First-principles data

BaFe2Al9 (#191), Co substitutional on Fe (Co(Fe)), 1/4 substitution / LAK (remark: doubtful: it includes the strain energy of another functional's geometry) / substitution energy -1.25 eV
MoSi2-type FeAl2, Zn substitutional on Al (Zn(Al)), 1/18 substitution / DFT (PBEsol) / substitution energy 0.89 eV
BiRuO3 (R3c), Pb substituting for Bi, 1 in 6 / DFT (PBEsol) / density of states N(E) averaged over approximately EF ± 0.4 eV 0.630 states/eV per atom
Zn2CdO3(100) surface (#36), t_film = 5.1 Å / r2SCAN+D4 / E_vac − E_CBM 4.80 eV
CaZnF4 (#88) / DFT-LDA / average volume per atom 11.8 Å³/atom [measured: volume = 13.00 Å³/atom (diffraction)]
VW2CN2 (#38) / DFT (PBEsol) / formation enthalpy -0.56 eV per atom
marcasite-type ruthenium diantimonide, Cu substitutional on Ru (Cu(Ru)), 1/8 substitution / PET-OMat-S (machine-learned potential) / substitution energy 1.16 eV
Ti4CdAlC2 (#187), neutral Al vacancy (V(Al)), 32-atom supercell, elemental reference states / DFT (PBEsol) / formation energy E_f 2.99 eV
TaTiSi2(010) surface (#26), t_film = 14.9 Å / DFT (PBEsol) / work function φ 4.24 eV
Sn2Si3CGe4(010) surface (#8), t_film = 3.9 Å / HSEsol / E_vac − E_CBM 4.26 eV
palladium(111) surface, t_film = 13.7 Å / EAM (force field) / surface energy 1.22 J m-2 [measured: Pd (fcc, Fm-3m): mean surface energy = 2.1 J/m²]
D03 TaW3(110) surface, t_film = 6.7 Å / DFT (PBEsol) / density of states N(E) averaged over approximately EF ± 0.2 eV 1.002 states/eV per atom
Fe4Ni(001) surface (#139), t_film = 14.2 Å / DFT (PBE) (remark: doubtful) / density of states N(E) averaged over approximately EF ± 0.2 eV 1.017 states/eV per atom
CoFe, thin film exposing the (110) face, thickness t ≈ 10 Å / DFT (r2SCAN) / density of states N(E) averaged over approximately EF ± 0.2 eV 0.410 states/eV per atom / spin polarisation near the Fermi level -33.99 % / max. atomic spin moment ms 3.100 μ_B
TaNbCTe (#44) / PET-MAD-S 1.6 (machine-learned potential) / average volume per atom 16.6 Å³/atom
NaZnP (#129), neutral P vacancy (V(P)), 24 atoms/cell / HSEsol (remark: doubtful) / total spin moment per cell 0.000 μ_B / max. atomic spin moment ms 0.000 μ_B
Al3In2As3Sb2 (Cm) / PBE+D3(BJ) / computed E_gap 0.68 eV
Ta4CN (P-3m1), Zr substituting for Ta (next to 3 C), 1 in 16 / DFT (PBEsol) / lattice parameter a 3.103 angstrom / cell length c 9.766 angstrom / doped-site bond distance d_avg, averaged over the 3 nearest neighbours 2.247 angstrom / relative change in volume per atom 1.189 %
NbW3Te8 (#6), neutral Te vacancy (V(Te)) (site 8 of 8), 24-atom supercell, elemental reference states / rev-vdW-DF2 / formation energy E_f 2.14 eV
C15 ZrMo2 / DFT (PBE) / density of states N(E) averaged over approximately EF ± 0.4 eV 0.652 states/eV per atom
rock-salt ScN (Fm-3m), (001) surface, 6.8 Å film / DFT (PBE) / surface energy 1.19 J m-2
Ge2As2Te5 (#164), Sb substitutional on Te (Sb(Te)) (next to 6 Ge), 1/20 substitution / rev-vdW-DF2 / substitution energy 0.63 eV
gallium(III) nitride, thin film exposing the (110) face, thickness t ≈ 8 Å / DFT (PBE) / ionisation energy 5.72 eV
aluminium oxide(0001) surface (#152), t_film = 5.5 Å / DFT (PBEsol) / surface energy 1.47 J m-2 [measured: Al2O3 (phase not stated): mean surface energy = 0.905 J/m² (face)]